MoWGeSi3 (Amm2, orthorhombic) was studied in LDA (remark: doubtful: it includes the strain energy of another functional's geometry), where its enthalpy of formation equals -0.39 eV per atom.

Within PBEsol, Cl_S (next to 1 Cd and 3 Hg) in cadmium mercury sulfide (CdHgS2) (P3m1, trigonal) (1 out of 18) is found to have a substitutional energy of -0.16 eV.

TiTaGe2Si2 (C2) was studied in LDA, where its mean density of states in a window of roughly ±0.2 eV centred on EF equals 0.301 states/eV per atom.

Within WC, neutral V_S in GeS (R3m, rhombohedral) (germanium-rich, 32 atoms/cell) (remark: doubtful) is found to have a formation energy of 1.55 eV.

Neutral V_Cu in magnesium copper oxide (Mg3CuO4) (Pm-3m, cubic) (32-atom host supercell, chemical potentials taken from the elemental phases) was studied in SCAN (remark: doubtful: it includes the strain energy of another functional's geometry), where its formation energy equals 0.56 eV.

A neutral O vacancy in Ba2CuO2Te (P4/mmm) (24-atom cell, from the pure elements) was studied in MACE-MPA-0 (machine-learned potential), where its formation energy equals 2.65 eV.

L12 Pd3La (Pm-3m, cubic) was studied in PBEsol, where its lattice parameter a equals 4.157 Å, its crystallographic density Dx equals 10.59 g/cm3, its mean nearest-neighbour distance equals 2.940 Å and its shortest nearest-neighbor distance equals 2.940 Å. Experimentally, it has a = 4.225 Å (diffraction).

SiTiN2 (11-20) (R-3m, rhombohedral) (film 4.2 angstroms in thickness) was studied in PBE, where its mean nearest-neighbour distance equals 1.978 Å, its geometric slab thickness excluding atomic radii equals 2.746 Å and its shortest nearest-neighbor distance equals 1.929 Å.

Within PBEsol, rutile MgF2 (100) (P42/mnm, tetragonal) (film 9.3 angstroms in thickness) is found to have a valence band maximum below the vacuum level of 9.52 eV.

orthorhombic PtSi (001) (Pnma, orthorhombic) (film 14.8 angstroms in thickness) was studied in PBE, where its work function equals 4.75 eV. Measurements on PtSi (Pnma) find a work function of 5.4 eV (approximate mid-value of reported values).

Cd_Ga (site 1 of 3) in Ga3InSe3S (P3m1, trigonal) (doped with 8.33% cadmium) was studied in r²SCANh+D4, where its computed width of the largest electronic gap close to EF equals 0.699 eV and its computed gap between the highest occupied and lowest unoccupied levels equals 0.000 eV.

scheelite-type VYO4 was studied in PBE+U, where its computed Eg equals 2.90 eV. When VYO4 (I41/amd) is measured, the band gap is 3.8 eV.

sodium lithium niobium oxide (NaLi3Nb4O12) (C2, monoclinic) was studied in r²SCAN (remark: doubtful), where its hole effective mass mh* harmonically averaged over directions equals 3.098 m0.

Within LDA, Ta_W (site 1 of 2) in tungsten molybdenum rhenium sulfide (W2MoReS8) (Pmm2, orthorhombic) (1 out of 4) (remark: doubtful: it includes the strain energy of another functional's geometry) is found to have a substitutional energy of -2.19 eV.

rock-salt PbSe (001) (film 15.4 angstroms in thickness) was studied in r²SCAN, where its valence band maximum below the vacuum level equals 4.58 eV.

The (001) surface of TiMo2Si6 (C222) (19.4 Å film) was studied in PBEsol, where its computed Eg equals 0.00 eV.

Within r²SCAN, Te substituting for Cl (next to 2 K and 4 Na) in NaKCl2 (P4/mmm) (1 in 16) is found to have a lattice parameter a of 4.277 Å, a c-axis length of 6.102 Å, an average distance from the dopant site to its 6 nearest neighbors of 3.211 Å and a change in average atomic volume of 2.986 %.

MgIn3Pt4Zn4 (Pmm2) was studied in PBE, where its mean density of states in a window of roughly ±0.4 eV centred on EF equals 0.286 states/eV per atom.

Within PBE, ZrHf2CN2 (010) (Imm2, orthorhombic) (film 4.5 angstroms in thickness) is found to have a work function of 2.45 eV.

Within LDA, Ni (111) (film 7.9 angstroms in thickness) is found to have a surface energy σ of 2.54 J m⁻². In the lab, Ni (Fm-3m) shows a mean surface energy of 2.28 J/m² (crystal-vapor).

The (100) surface of CaLaAlO4 (I4mm) (5.6 Å film) was studied in HSE06@PBE, where its valence band maximum below the vacuum level equals 5.04 eV.

Within PBEsol, Bh PtCo (11-20) (film 9.4 angstroms in thickness) is found to have a work function of 4.94 eV.

Within r²SCAN+rVV10, C15 Ru2La (Fd-3m, cubic) is found to have a mean density of states in a window of roughly ±0.4 eV centred on EF of 1.230 states/eV per atom.

The (100) surface of lanthanum copper silicide (LaCu2Si2) (I4/mmm, tetragonal) (film 6.2 angstroms in thickness) was studied in PBE, where its mean density of states in a window of roughly ±0.2 eV centred on EF equals 0.534 states/eV per atom.